Computed values

We ran MACE-MPA-0 (machine-learned potential) on orthorhombic ordered Ta1.5Nb0.5S5 in #25 (remark: without LO-TO splitting) and found that its highest phonon wavenumber at q = 0 (without LO–TO splitting) is 378 cm-1.
We ran DFT (PBE) on cubic AlN in #225 (at 3 GPa) (remark: without LO-TO splitting) and found that its highest phonon wavenumber at q = 0 (without LO–TO splitting) is 455 cm-1. When AlN (F-43m) is measured, the highest zone-centre phonon is 646 cm⁻¹ (film, infrared spectroscopic ellipsometry).
When zinc-blende ZnS (uniaxial strain ε = +0.75% along [111]) is calculated with DFT (PBEsol) (remark: without LO-TO splitting), the highest phonon wavenumber at q = 0 (without LO–TO splitting) is 279 cm-1. In the lab, unstrained ZnS (F-43m) shows a highest zone-centre phonon of 277 cm⁻¹ (Raman scattering at room temperature).
When trigonal AlMoN2 in #164 is calculated with DFT (PBEsol) (remark: without LO-TO splitting), the highest phonon wavenumber at q = 0 (without LO–TO splitting) is 721 cm-1.